DFT results

optB88-vdW gives InTe [#160] (in the unit cell of InSe) an elastic stiffness constant C44 of 16.71 GPa and an isotropic Poisson ratio (VRH) of 0.360.
SevenNet-l3i5 (machine-learned potential) predicts that TiNb₄N₅ [#139] (ε_biax = +1% in the (100) plane) has an atomic volume of 11.0 Å³/atom.
PBE0 predicts that Na3H6AsO7 [R3] has a calculated bandgap energy of 6.42 eV.
r2SCAN predicts that NbTiMo2Si8 [Pm] has a ΔE_f of -0.26 eV atom⁻¹.
PBEsol gives CoBiO₃ [#161] (ε_biax = -1% in the (0001) plane) an atomic volume of 10.8 Å³/atom.
HSE06@PBE gives cubic perovskite KZnF3 [Pm-3m] a calculated E_g (direct) of 7.399 eV.
PBE+D3(BJ) predicts that InGa3Se3S [P3m1] has an a-axis length of 3.788 Å, a unit-cell edge length c of 15.99 Å, a D_calc of 4.956 g/cm^3, a mean nearest-neighbour distance of 2.489 Å, a d_min(In–first shell) of 2.609 Å and a d_max from In to its first coordination shell of 2.617 Å.
HSE06@PBE gives Zr₂PbBaO₆ [#25] (+6.75% shear, axes [001] and [100]) a calculated bandgap energy of 4.97 eV.
PBEsol gives TaScSr₂O₆ [#15] (remark: without LO-TO splitting) a maximum zone-center phonon frequency (no LO-TO splitting) of 826 cm⁻¹.
PET-OMAD-S (machine-learned potential) gives TiSi₂TaC₄ [#156] a ΔE_f of -0.01 eV atom⁻¹.
GLLB-SC predicts that PdNa₂C₂ [#164] has a m_e* of 0.31 mₑ.
r2SCAN predicts that a two-dimensional crystal of SnVS₄ (biaxial strain ε_∥ = -2%) has a workfunction of 6.09 eV.
PBEsol gives CoNiAl2 [Cmmm] (+1% biaxial strain in the (001) plane, other dimensions held) a mean nearest-neighbour distance of 2.474 Å, a d_min(Al–first shell) of 2.468 Å and a d_max from Al to its first coordination shell of 2.941 Å.
MS2 gives WPtTe₄ [#10] (remark: doubtful: it includes the strain energy of another functional's geometry) a ΔE_f of -0.04 eV atom⁻¹.
PBE gives SnAu₂Ag [#216] (in the unit cell of AgCu₂Sn) a calculated bandgap energy of 0.00 eV.
PBE gives ZrSi [#65] an atomic volume of 18.3 Å³/atom. Experiment gives ZrSi (Cmcm) a volume of 17.49 Å³/atom (diffraction).